[r²SCAN+rVV10] ZrGa2 (space group Cmmm, #65): magnetic moment per atom = 0.00 Bohr magnetons per atom
[r2SCAN] Co2GeSi (space group P2_1, #4): E_f = -0.22 eV/atom
[a learned potential, Reuss's bound at 300 K, on a structure that the potential relaxed and DFT didn't] Zr3Ti2Ir3N (space group P6_3/mcm, #193): MLIP-predicted bulk modulus (Reuss average) at 300 K = 206.5 GPa
[r²SCAN+rVV10] NiCr2Se2S2 (space group C2/m, #12): electron effective mass = 0.83 m_0
[DD-r²SCANH] β-VO(PO4) (space group Pnma, #62): computed VBM–CBM gap = 4.16 eV
[r²SCAN+rVV10 with independent particles and HSE06's gap] Cs3BAs2 (space group C2/c): ion-clamped dielectric constant within the independent-particle approximation (IPA) = 5.00, polarization-dependent absorption edge shift = 0.33 eV, maximum theoretical power conversion efficiency (PCE) of a solar absorber layer 500 nm thick = 13.6 %, α(589 nm) = 0.00 per μm
[r2SCAN] Tl2AgCuS2 (space group Pccm, #49): computed Eg (direct) = 0.65 eV
[HSE06] NaCuO (space group Cmcm, #63): magnetic moment per atom = 0.00 Bohr magnetons per atom
[r²SCAN+D4] Cu2Ga3Se4Br3 (space group Pm, #6): smallest separation ΔE_min to the next band for near-edge hole states = 0.25 eV, hole effective mass in the lightest direction = 0.30 m_0, separation ΔE between the top valence band and the next lower band at the hole band edge = 0.32 eV, in-plane hole effective mass anisotropy (max/min) = 5.8, lightest in-plane hole effective mass = 0.30 m_0
[r²SCAN+rVV10 with independent particles and HSE06's gap] CaZn2N2 (space group P-3m1, #164): ion-clamped dielectric constant within the independent-particle approximation (IPA) = 6.21, polarization-dependent absorption edge shift = 0.19 eV, maximum theoretical power conversion efficiency (PCE) of a solar absorber layer 500 nm thick = 22.4 %, α(589 nm) = 2.44 per μm
[r²SCAN+rVV10] Rb2Na3Nb5O15 (space group R3c): maximum energy harvesting figure of merit e31,f²/ε = 114.5 GPa
[r2SCAN] LiPSe2 (space group Cc, #9): magnetic moment per atom = 0.00 Bohr magnetons per atom
[r2SCAN] TiCo2Si2 (space group I4/mmm, #139): volume per atom = 12.6 Å³/atom
[r²SCAN+rVV10] YGaI (space group P-3m1, #164): volume per atom = 28.6 Å³/atom
[r2SCAN] SrAu2Zn2 (space group I4/mmm, #139): volume per atom = 21.4 Å³/atom
[a calculation of masses (PBEsol's bands fitted to HSE06's, with spin-orbit coupling)] SrCaPb2S4 (space group P4mm), carriers: both (remark: or more): largest principal electron effective mass (HSE06) = 50 m_0
[r²SCAN+rVV10] M-YTaO4 (space group C2/c): ρ_calc = 7.61 g cm⁻³, decomposition energy (negative if stable) = -68 meV/atom, E_coh = 7.63 eV/atom [experiment: YTaO4 (phase not stated): density 7.5 g/cm³ (Nb-activated phosphor)]
[r²SCAN+D3] (HF)3(NF3) (space group P1): volume per atom = 12.5 Å³/atom
[r2SCAN] CuGa2Ge2P5 (space group C2, #5): electron effective mass = 0.35 m_0
[r²SCAN+rVV10] Ra2SrCl6 (space group Immm, #71): lowest optic-mode frequency ω_opt,min = 48 cm-1, phonon ω_max = 207 cm-1
[r2SCAN] KAlWO5 (space group P21/m): magnetic moment per atom = 0.00 Bohr magnetons per atom
[the Bethe-Salpeter equation (on r²SCAN's bands)] KVO3 (space group Pbcm, #57): Bethe-Salpeter binding energy Eb of the first singlet exciton = 2.112 eV, offset above S1 of the lowest singlet exciton that is not optically dark = 4 meV, E(S1) − E(T1) = 372.6 meV
[HSE06] SnI2 (space group C2/m, #12): computed Eg (direct) = 2.08 eV [experiment: SnI2 (layered 2H-PbI2 type (1T) monolayer, P-3m1): band gap 2.94 eV (monolayer, film, scanning tunnelling spectroscopy)]
[r²SCAN, from the Fermi surface] Sc7Zr10Ru3 (space group P1, #1): average plasma frequency ωp = 1.31 eV